Cr3Si-type Ti3Pt, at a pressure of 4.5 GPa | r²SCAN | cell volume per atom 15.4 Å³/atom; vs measured: Ti3Pt (Pm-3n) at ambient pressure: volume = 15.91 Å³/atom (diffraction)
Hf2Nb5VS12 in P1 | PBEsol | cell volume per atom 20.0 Å³/atom